- isolated neutral Li–Ga atom pair, lowest state found, head-on (180° c.m. scattering), c.m. energies: scalar-relativistic MP2 (remark: not checked against measurements) distance of closest approach (at 1 eV) 1.783 Å, distance of closest approach (at 3 eV) 1.528 Å, distance of closest approach (at 10 eV) 1.192 Å, distance of closest approach (at 30 eV) 0.900 Å, distance of closest approach (at 100 eV) 0.646 Å, distance of closest approach (at 300 eV) 0.4413 Å
- glassy Al2SiO5, reaction Si-O + NH3 → Si-NH2 + H-O of one molecule with one Si-O bond, attack at Si with 4 O nearest neighbors, breaking a typical 1.66 Å bond to O, which has 1 Si and 2 Al neighbors and bond angles of 106° and 116° with that bond: r2SCAN+rVV10 (remark: barely checked against measurements; a learned potential made the glass; other bonds change too; probably about 0.2 eV too low, to judge by coupled cluster on molecules; the search is unsure in glasses with a metal; includes the molecule's move from another atom, where it may react more easily; the attacked bond doesn't fully break) activation barrier (from the molecule's lowest state beside the bond) 2.75 eV
- gaseous ZrF, name: zirconium monofluoride: binary-encounter-Bethe (BEB) theory on Hartree-Fock orbitals with an ωB97M-V threshold (remark: not checked against measurements; Hartree-Fock's electronic state may differ from DFT's; a ground state's spin is unsure) electron-impact ionization rate coefficient (Maxwellian electrons, kT = 2 eV) 1.6e-15 m³/s, electron-impact ionization rate coefficient (Maxwellian electrons, kT = 3 eV) 6.9e-15 m³/s, electron-impact ionization rate coefficient (Maxwellian electrons, kT = 5 eV) 2.4e-14 m³/s, electron-impact ionization rate coefficient (Maxwellian electrons, kT = 10 eV) 7.5e-14 m³/s
- amorphous SiO2 with 4.1 OH per nm², band of the bend of OH bonded to Si (the 4th highest in wavenumber of 4 such; 4 modes per cell) at the reacting site before the step O-H* + HfCl4 → O-HfCl3* + HCl, 1.5 nm² cell: r2SCAN+rVV10 (remark: one small patch, and a learned potential made the glass) share of the named motion in the band 67 %
- the gas-phase reaction Si(CH3)3(NHSi(CH3)3) + Si(OH)(OSiH3)3 → Si(CH3)3(OSi(OSiH3)3) + Si(CH3)3(NH2), second reactant: a molecular model of a lone silanol; surface modeled: silica: transition-state theory with Eckart tunneling on PW6B95-D3(BJ)//ωB97X-D3(BJ) (remark: not checked against measurements) log10 of the rate constant in cm³ molecule⁻¹ s⁻¹ (100 °C, high-pressure limit) -25.9, log10 of the rate constant in cm³ molecule⁻¹ s⁻¹ (200 °C, high-pressure limit) -24.4, log10 of the rate constant in cm³ molecule⁻¹ s⁻¹ (300 °C, high-pressure limit) -23.4, log10 of the rate constant in cm³ molecule⁻¹ s⁻¹ (400 °C, high-pressure limit) -22.7
- amorphous Al2O3 with 7.2 OH per nm², reaction O-H* + GaCl3 → O-GaCl2* + HCl, 1.11 nm² cell, gas at 10 Pa: transition-state theory on r2SCAN+rVV10 (remark: this method missed its lab check on sticking probabilities; includes a surface proton's move; one patch of a glass that a learned potential made; other bonds change too; the saddle covers only part of the step; the slab has a lower form; with estimated vibrations) log10 of the net rate per site in s⁻¹, ignoring competing reactions (150 °C) -3.6, log10 of the net rate per site in s⁻¹, ignoring competing reactions (250 °C) -0.6, log10 of the net rate per site in s⁻¹, ignoring competing reactions (350 °C) 1.4, log10 of the net rate per site in s⁻¹, ignoring competing reactions (450 °C) 2.8
- lutetium-doped wurtzite AlN (16.7% of cation sites), uniform switching path through layered-hexagonal, (0001) film, ε_biax = -3%, one quasirandom Al40Lu8N48 cell: DFT-LDA (remark: not checked against measurements) switching barrier 596.0 meV per formula unit, energy of the reversed state relative to the start, with the dopants left in place 4.1 meV per formula unit, spontaneous polarization (half the charge switched along c) 139.5 μC/cm²
- c-BP, C_P, -1 charge state, excluding phonon scattering by free carriers: HSE06 (partly with r2SCAN force constants) + T-matrix and Boltzmann transport (remark: the same calculation in r2SCAN missed its lab check on dopants that give free carriers; from a small supercell, whose images affect the defect strongly) lattice thermal conductivity at 300 K (1e17 defects/cm³) 535 W/(m K), lattice thermal conductivity at 300 K (1e18 defects/cm³) 533 W/(m K), lattice thermal conductivity at 300 K (1e19 defects/cm³) 513 W/(m K), lattice thermal conductivity at 300 K (1e20 defects/cm³) 400 W/(m K), lattice thermal conductivity at 300 K (1e21 defects/cm³) 196 W/(m K)
- amorphous hydrogenated silicon carbonitride (a-SiCN:H) containing 39 at.% hydrogen (Si36N22C28H54 model), reaction Si-H + H2 → Si-H + H2 of one molecule with one Si-H bond, attack at Si with 1 H, 1 N and 2 C nearest neighbors, breaking a typical 1.49 Å bond to H, itself attached to 1 Si: r2SCAN+rVV10 (remark: the glass is a bond-switching model) calculated gap of the cell at Γ (before the molecule comes) 4.08 eV, calculated gap of the cell at Γ (with the molecule beside it, before it reacts) 4.07 eV, calculated gap of the cell at Γ (at the transition state) 3.93 eV, calculated gap of the cell at Γ (in the product) 4.08 eV
- S substituting for Al at the Σ3 (112)[1-10] symmetric tilt grain boundary in CsCl-type NiAl, 2.49 solute atoms per nm²: r2SCAN + Landauer transport (remark: this method missed its lab check on pure metals' clean boundaries; may not be converged) specific resistance added to the clean boundary's 0.37 fΩ m², specific resistance 0.660 fΩ m², mean electron reflection probability 40.9 %, Landauer conductance per area 0.6188 ×10¹⁵ S/m²
- InGaZnO4 quenched into the amorphous state at 3 K ps⁻¹, O atom (bonded to 1 In and 3 Zn at 1.93 to 2.16 Å), quenched structure 4, no defects: DFT (r2SCAN) (remark: such values missed their lab check; a learned potential made the glass; the sign means little, as η is near 1) quadrupole coupling C_Q of ¹⁷O -2.44 MHz, field-gradient asymmetry η 0.92
- attack by the O atom of aqueous NH2OH on SiO2 (modeled by the Si(OH)2F-OSi(OH)3 cluster) with rupture of the Si–O bond, plus 3 explicit H2O, etchant conc. 1 M, proceeding associatively: LC-ωPBE-D3(BJ)/SMD//B3LYP-D4 (remark: this method missed its lab check; in ωB97M-V/SMD it lies below a neighboring minimum, so is no barrier from that side) Gibbs energy of the second transition state relative to the separated reactants (3 H transfers, 25 °C) 65.9 kJ/mol
- the gas-phase dissociative electron attachment e⁻ + Nb(NtBu)F → NbF + NtBu⁻: ωB97M-V//ωB97X-D3(BJ) (remark: not checked against measurements) thermochemical threshold energy at 0 K 4.94 eV
- MoPt2 (Immm, no. 71), monocrystalline, zero surface specularity, mean over crystallographic orientations: PBEsol + a Boltzmann size-effect model (remark: not checked against measurements; its bulk resistivity comes from a calculation that missed its lab check; the lattice has imaginary phonons at 295 K in one or more functionals) thin-film resistivity at 295 K (5 nm thick) 28.0 μΩ cm, thin-film resistivity at 295 K (10 nm thick) 22.5 μΩ cm, thin-film resistivity at 295 K (20 nm thick) 19.6 μΩ cm, thin-film resistivity at 295 K (50 nm thick) 18.0 μΩ cm
- [SnCl3(OH)3]2- + Cl- + H+ = [SnCl4(OH)2]2- + H2O (aqueous): PBE0-D3(BJ)/SMD//B3LYP-D4 with 12 explicit outer waters (remark: not checked against measurements, and ωB97M-V/SMD's mean absolute error on binding constants is 1.8 log units) log10 of the equilibrium constant at 25 °C 0.5
- sublimation 1/2 Ti2(C6H12O2)2(dmae)4(s) → TiC14H32N2O4(g) (C6H12O2 has SMILES CC(C)([O-])C(C)(C)[O-]), molecular solid, P-1, 1 f.u. per primitive cell: rev-vdW-DF2 (remark: this method missed its lab check on differences between like compounds; this functional's sublimation energies depend on the pseudopotentials) static sublimation energy (no vibrations) 117.8 kJ/mol, sublimation enthalpy at 298 K (estimated as the static energy minus 2RT) 112.8 kJ/mol
- aqueous Ti(OH)3-OTi(OH)3 + H2O2 reaction (Ti–O cleaved, etchant O–O bond preserved, TiO2 cluster model), with 3 extra explicit water molecules and 1 M etchant, route where the new group first attaches to the metal: ωB97M-V/SMD//B3LYP-D4 (remark: this method missed its lab check; the change with temperature is unreliable; the metal has fewer neighbors than in many solids, so may react far more easily than its film; the metal may hold too few waters; ωB97M-V's barriers on metals are below measured ones; forms with a further bridge, which can be much lower, were left out) Gibbs energy barrier at 80 °C (largest rise from the reactants or any minimum reached first) 74.7 kJ/mol, log10 of the Eyring rate per bond in s⁻¹ (80 °C, 1 mol/L of etchant) 1.8
- glassy SrTiO3, reaction Sr-O + H2O → Sr-OH + H-O of one molecule with one Sr-O bond, single typical site, bond length 2.59 Å, first shell of target Sr: 7 O, of leaving O: 1 Ti and 3 Sr, angles to the bond at O: 89°, 97°, 110°: r2SCAN+rVV10 (remark: this method missed its lab check on reaction energies; a learned potential made the glass; other bonds change too; the search is unsure in glasses with a metal; the attacked bond doesn't fully break) reaction energy (from the free gas and the empty glass, negative if favourable) 0.03 eV
- an O vacancy with added H near the interface of amorphous Al2O3 on bixbyite In2O3(001), 7.3 Å into the bixbyite In2O3 from interface 1: DFT (r2SCAN) (remark: one site in one model; the passivant doesn't stay bonded at the defect; its depth differs with its charge; not checked against measurements) binding energy (positive if bound) relative to interstitial H 7.3 Å into the bixbyite In2O3 (Fermi level at the VBM of bixbyite In2O3) -0.09 eV, binding energy (positive if bound) relative to interstitial H 7.3 Å into the bixbyite In2O3 (Fermi level at mid-gap of bixbyite In2O3) -0.09 eV
- Zn substituting for Ru at the Σ5 (310)[001] symmetric tilt grain boundary in CsCl-type RuAl, 1.18 solute atoms per nm²: DFT (r2SCAN) (remark: not checked against measurements) segregation energy from the same sort of site in bulk RuAl (negative if bound) (most stable site) -0.52 eV
- diamond cubic Si (Fd-3m, no. 227), Si_i, charge -1, spin 1/2, about C2v symmetry, nucleus: Si with 4 Si at 2.36 Å, 5.37 Å from the atom with the most spin, mean of 4 alike: hybrid DFT (HSE06) (remark: probably depends on the cell's size; sensitive to the k-mesh; the isotropic part lacks core polarization) isotropic ²⁹Si hyperfine coupling a -6.83 MHz, axial ²⁹Si hyperfine coupling b (A∥ = a + 2b) -0.20 MHz
- Li2RhAl (F-43m, no. 216): DFT (PBEsol) lattice constant a 5.9366 Å [measured: a = 6.011 Å (diffraction)]
- amorphous indium zinc oxide with an atomic In:Zn ratio of 5:1, O atom (bonded to 3 In and 1 Zn at 2.02 to 2.23 Å), quenched structure 1, no defects: r2SCAN with semicore states (remark: such values missed their lab check; a learned potential made the glass) quadrupole coupling C_Q of ¹⁷O -1.42 MHz
- CdTe (F-43m, no. 216), (111) ISF, n-type, carrier concentration 10×10²⁰ cm⁻³: HSE06 on r2SCAN geometries (remark: not checked against measurements; the cell has little or no gap) fault energy 17.4 mJ/m²
- pseudomorphic Nb on Ir(111): rev-vdW-DF2 (remark: the same calculation in r2SCAN+rVV10 missed its lab check on wetting; the program warned about an electronic state) binding energy per atom of the first monolayer against free atoms (positive if bound) 7.51 eV
- otherwise H-covered Ge(110), band of the Ge-H stretch of GeH bonded to three Ge (2 modes per cell) at the reacting site before the step SiH3* → SiH* + H2(g) (at two bonded surface atoms (Ge-SiH3 and Ge-H)), 1.4 nm² cell: DFT (PBEsol) mean length of the stretching bonds 1.551 Å
- (001) CuAl surface (C2/m, no. 12), outer planes as cut: Cu/Cu/Al/AlCu at depths of 0.0/0.1/1.3/1.4 Å, axes: 12.1 × 4.1 × 6.9 Å: r2SCAN+rVV10//rev-vdW-DF2 (remark: not checked against measurements) surface energy (at mid-range chemical potentials) 2.03 J/m2
- TiN (100), bare, reaction [C2H6N]* + Mo(C6H6)2 → [C2H6N]Mo(C6H6)* + C6H6 at a full inhibitor layer of bis(dimethylamino)dimethylsilane (bound by SiMe2(NMe2)2 → SiC4H12N* + C2H6N*; 1.1 per nm²), 1.78 nm² supercell, gas pressure 10 Pa: transition-state theory on rev-vdW-DF2//r2SCAN+rVV10 (remark: not checked against measurements; from a constrained structure, not a true saddle; its electronic state is in doubt; the true top may be higher; with estimated vibrations) log10 of the rate constant of the reaction from the adsorbed state in s⁻¹ (250 °C) -6.7
- β-Si3N4(0001) with NH2 and NH coverages of 6.0 and 6.0 nm⁻², band of the symmetric N-H stretch of weakly hydrogen-bonded NH2 bonded to Si (3 modes per cell) at the reacting site before the step N-H* + Si(nPr)Cl3 → N-Si(nPr)Cl2* + HCl, 1.5 nm² surface cell: DFT (PBEsol) (remark: not checked against measurements) infrared intensity (per cell, field normal to the surface) 6.2 km/mol
- zincblende SiGe, W_Si, atomically ordered alloy, net magnetization 2 μB/cell (q = 0), 1 μB/cell (q = -1): DFT (r2SCAN) (remark: the same atoms are lower as another defect; the spin is unsure; one charge would lose its carrier to a band) mass-weighted displacement ΔQ between the charge states (0/-1) 0.79 amu^½ Å, largest displacement of an atom between the charge states (0/-1) 0.03 Å
- 1T-TiSe2, r2SCAN lattice parameters and atomic positions: LAK + Boltzmann transport with a constant mean free path (remark: not checked against measurements; without dispersion, so weakly bound layers or chains may lie too far apart; it has a gap, or nearly one, in some functional, so may be no metal; the lattice has imaginary phonons at 295 K in one or more functionals) transverse orbital magnetoresistance Δρ/ρ (averaged over three axes, with field times mean free path at 100 T nm) 2.9 %, transverse orbital magnetoresistance Δρ/ρ (averaged over three axes, with field times mean free path at 1000 T nm) 140 %, longitudinal orbital magnetoresistance Δρ/ρ (averaged over three axes, with field times mean free path at 100 T nm) 0.64 %, longitudinal orbital magnetoresistance Δρ/ρ (averaged over three axes, with field times mean free path at 1000 T nm) 14 %
- ZrSiO4 (I41/amd), vacancy of O, charge -1, spin 1/2, about Cs symmetry, nucleus: Zr with 7 O at 2.21 to 2.37 Å, with the most spin: PBEsol on HSE06 geometries (remark: hardly checked against measurements for such a metal; the orbital term is left out, and may be large; the isotropic part lacks core polarization) axial ⁹¹Zr hyperfine coupling b (A∥ = a + 2b) 17.3 MHz